Simulation summary

Sr₂CuGaO₃S in P4/nmm, #129, (100) surface plane, 5.8 Å thick film by r²SCAN (remark: doubtful: the gap is so narrow that the bands may be crossed or inverted) -> theoretical smallest direct gap 0.026 eV; vs experiment: bulk Sr2CuGaO3S (P4/nmm): band gap 2.43 eV (powder, diffuse reflectance)
KAgF₆ in R3̄m, #166, (112̄0) surface plane, 3.8 Å thick film by HSE06 -> theoretical smallest direct gap 3.825 eV
Al₄PAs₃ in P3m1, #156, (112̄0) surface plane, 7.9 Å thick film by LDA -> theoretical smallest direct gap 1.782 eV
CdZn₄S₂Te₃ in Cm, #8, (010) surface plane, 4.2 Å thick film by HISS -> theoretical smallest direct gap 3.690 eV
BaGaTaO₅ in C2/c, #15 by HSE06 -> theoretical smallest direct gap 5.132 eV
In₂Ga₄As₃Sb₃ in P31m, #157 by HISS+SOC -> theoretical smallest direct gap 0.333 eV
LiAuH₂ in R3̄m, #166, (112̄0) surface plane, 14.1 Å thick film by HSE06 (remark: doubtful: the k-points may have missed a band edge, or a crossing of bands) -> theoretical smallest direct gap 1.695 eV
MgZn₂P₂ in P3̄m1, #164, (112̄0) surface plane, 9.8 Å thick film by HISS -> theoretical smallest direct gap 1.688 eV
GeP in R3m, #160, 2D sheet, 4 ML by HSE12 -> theoretical smallest direct gap 2.306 eV; vs experiment: bulk GeP (C2/m): band gap 0.9 eV
Ba₅Bi₂O₂ in C2/m, #12 by HISS -> theoretical smallest direct gap 1.599 eV
TlGaSe2 in I4/mcm, (100) surface, 8.0 Å film by HSE06 -> theoretical smallest direct gap 1.673 eV
MgCd2ZnS4 in R3m, (11-20) surface, 6.0 Å film by WC -> theoretical smallest direct gap 2.394 eV
Pb₃Sn₂S₄Se in I4mm, #107, (100) surface plane, 8.3 Å thick film by r²SCAN+rVV10 (remark: doubtful: the cells may differ in a second way, such as a distortion that only some of them made, so their differences needn't come from the stated change) -> theoretical smallest direct gap 1.143 eV
Zn₃SeTe₂ in Cc, #9, (010) surface plane, 18.8 Å thick film by HISS+SOC -> theoretical smallest direct gap 2.480 eV
Cu2CrSe4 in I-42m by HSE06 -> theoretical smallest direct gap 1.036 eV
Ga₂AlNP₂ in I4̄m2, #119, (100) surface plane, 5.5 Å thick film by HISS -> theoretical smallest direct gap 1.711 eV
CaPtAs in Pmc21, (110) surface, 3.9 Å film by GGA-PBEsol -> theoretical smallest direct gap 0.650 eV
Mg₂CdTe₃ in Cc, #9, (010) surface plane, 13.7 Å thick film by HISS -> theoretical smallest direct gap 3.194 eV
perovskite SrHfS₃ in Pnma, #62, (100) surface plane, 3.5 Å thick film by HSE06 -> theoretical smallest direct gap 1.559 eV
InVO₄, (001)-cut slab, approximately 7 Å thick by HSE06 -> theoretical smallest direct gap 3.183 eV
4H-GaSe, 2D sheet, 1 ML by PBEsol+D3(BJ) -> theoretical smallest direct gap 2.417 eV; vs experiment: GaSe (P63mc): band gap 3.0 eV (film, 2 layers, 77 K, scanning tunnelling spectroscopy)
LaAgOSe in P4/nmm, (100) surface, 10.2 Å film by HISS -> theoretical smallest direct gap 1.908 eV
MgLuAlO₄ in R3m, #160, (112̄0) surface plane, 6.7 Å thick film by HISS -> theoretical smallest direct gap 5.699 eV
InBr2 in Pnna, (001) surface, 5.2 Å film by HISS -> theoretical smallest direct gap 4.325 eV